Calculated properties

[DFT-PBEsol] rhombohedral Pb7SSe4Te2 [R-3m, #166], ε_[11-20] = -0.8%, uniaxial: V/N = 29.3 Å³ per atom
[rev-vdW-DF2] rhombohedral yttrium oxyiodide [R-3m, #166], (0001) plane strained biaxially by +1.2%: V/N = 23.8 Å³ per atom
[HSE06+D3] tetragonal CHN [I4mm, #107] (remark: doubtful: two programs disagree under rVV10): V/N = 13.9 Å³ per atom
[SCAN] Mg2NiLi [Fm-3m]: V/N = 15.6 Å³ per atom
[PET-MAD-S 1.6 (machine-learned potential)] trigonal ScTi3Bi2P2 [P3m1, #156]: V/N = 19.5 Å³ per atom
[DFT-PBEsol] CoPt7 [Fm-3m], spins alternating (001) planes: V/N = 14.6 Å³ per atom
[HSE06+D3] orthorhombic SnClF3 [Cmcm, #63], 4 GPa: V/N = 16.4 Å³ per atom
[DFT-PBEsol] Ga5AlN2P4 [P3m1]: V/N = 17.1 Å³ per atom
[DFT-r2SCAN] monoclinic GeSi13 [Cm, #8]: V/N = 20.3 Å³ per atom
[PET-OMat-S+D3(BJ) (machine-learned potential)] monoclinic C10H4N2S2 [P21/c, #14], (010) plane strained biaxially by +1%: V/N = 12.2 Å³ per atom; vs experiment: unstrained C10H4N2S2 (P21/c): volume = 12.86 Å³/atom (293 K, diffraction)
[DFT-HSE06] orthorhombic Cu2CdGeS2Te2 [Fmm2, #42], ε_[001] = +1.5%, uniaxial: V/N = 24.4 Å³ per atom
[SG4] orthorhombic AgSbTe [Pnma, #62]: V/N = 31.8 Å³ per atom
[PET-OMat-S (machine-learned potential)] trigonal Gd2CN2O2 [P-3m1, #164]: V/N = 14.8 Å³ per atom
[DFT-HSE06] tetragonal ordered In0.75Ga0.25N [I-42m, #121]: V/N = 14.4 Å³ per atom
[SevenNet-0 (machine-learned potential)] CrB-type vanadium monoboride, ε_[100] = -1.5%, uniaxial: V/N = 9.0 Å³ per atom; vs experiment: unstrained VB (Cmcm): volume = 9.43 Å³/atom (diffraction)
[DFT-r2SCAN] tetragonal BeHg2ZnTe4 [P-4m2, #115]: V/N = 30.2 Å³ per atom
[DFT-r2SCAN] ZrVCu2Ge4 [P4mm]: V/N = 15.2 Å³ per atom
[PET-MAD-S 1.6 (machine-learned potential)] tetragonal ordered Al0.8Ga0.2P [I-4, #82]: V/N = 20.5 Å³ per atom
[DFT-PBEsol] tetragonal InAl4As4Sb [I-4m2, #119], 4 GPa: V/N = 23.8 Å³ per atom
[DFT-r2SCAN] tetragonal V2PdSi2 [P4/mbm, #127]: V/N = 13.3 Å³ per atom
[DFT-r2SCAN] VZnCd2Sn3 [C2/m] (remark: not the ground state; doubtful): V/N = 23.0 Å³ per atom
[PET-OMat-S (machine-learned potential)] orthorhombic Ga4AlB3P8 [Pmm2, #25]: V/N = 17.1 Å³ per atom
[DFT-r2SCAN] rhombohedral Sc2GeO4 [R-3m, #166], 3 GPa: V/N = 12.5 Å³ per atom
[DFT-PBEsol] CsRb2RhO4 [I-4m2]: V/N = 20.1 Å³ per atom